DFT results

formula  space group  system  method  remark  result  observed
KAuS5  Ibam, no. 72  -  PBE  doubtful: the differences between the cells may be largely numerical noise or rounding  direction-averaged hole mass m_h (harmonic mean) 1.779 mₑ  -
TaNbO5  P2/m, no. 10  under biaxial strain of +1% in the (100) plane, other dimensions fixed  PBEsol  -  direction-averaged hole mass m_h (harmonic mean) 1.771 mₑ; strain energy per atom 2.773 meV atom⁻¹; average in-plane stress (σ_xx + σ_yy)/2 (tensile > 0) 4.085 GPa  -
Hf2Ti2CrN5  Imm2, no. 44  -  LDA  doubtful  maximum local spin moment 2.045 Bohr magnetons  -
NaLiNi2F7  C2/m, no. 12  -  PBE+U  -  ΔH_f -2.44 eV atom⁻¹  -
zinc-blende SnSb  -  -  PBEsol  -  DOS near E_F (about ±0.2 eV) 1.054 states/eV per atom; average v_F 4.663 10⁵ m/s  -
E-phase TiNiSi  -  (001) biaxial strain, ε = -1.5%  AM05  -  DOS near E_F (about ±0.4 eV) 0.505 states/eV per atom; strain energy per atom 6.251 meV atom⁻¹; average in-plane stress (σ_xx + σ_yy)/2 (tensile > 0) -5.483 GPa  -
beta-Sb2Te3  -  -  MACE-MPA-0+D3(BJ) (machine-learned potential)  -  V/N 30.7 A^3/atom  Sb2Te3 (R-3m): volume = 31.24 Å³/atom (diffraction)
Ca2Pb3Sn3  P-4m2, no. 115  -  r²SCAN+D3(BJ)  -  DOS near E_F (about ±0.2 eV) 0.337 states/eV per atom  -
Cs3CoZn2F9  P63/mmc  -  PBE+U  -  V/N 16.5 A^3/atom  -
ZrMo2ReS8  P3m1, no. 156  under biaxial strain of +2.4% in the (0001) plane, other dimensions fixed  optB88-vdW  doubtful  DOS near E_F (about ±0.4 eV) 0.274 states/eV per atom  -
InAlNSb  P3m1, no. 156  +3% [11-20]/[1-100] shear strain  PBEsol  doubtful  average v_F 4.188 10⁵ m/s; strain energy per atom 0.506 meV atom⁻¹  -
ordered Mg0.2Zn0.8S  R3m, no. 160  (0001) biaxial strain, ε = +1.5%  PET-OMAD-S (machine-learned potential)  -  strain energy per atom 3.885 meV atom⁻¹; average in-plane stress (σ_xx + σ_yy)/2 (tensile > 0) 2.040 GPa  -